DFT results

formula  space group  experiment  functional  remark  result
monoclinic Ag$_2$CO$_3$  -  band gap = 2.36 eV (monoclinic, powder, UV-vis diffuse reflectance)  evGW@r2SCAN  -  calculated band gap 2.83 eV
AlRuSr$_2$O$_6$  Fm$\bar{3}$m  -  HSE12s  not the ground state  largest local magnetic moment (spin contribution) 2.170 μ_B
perovskite TaKO$_3$  -  band gap = 3.6 eV (powder, diffuse reflectance absorption spectroscopy)  HSE06  -  calculated band gap 3.51 eV
Pt$_3$CuRh  I4mm  -  r²SCAN  -  theoretical density 17.17 g/cm^3; average nearest-neighbor distance 2.647 Å; unit-cell edge length a 3.286 Å; c-axis length 13.47 Å; average nearest-neighbor distance at the 10-coordinate Pt site 2.690 Å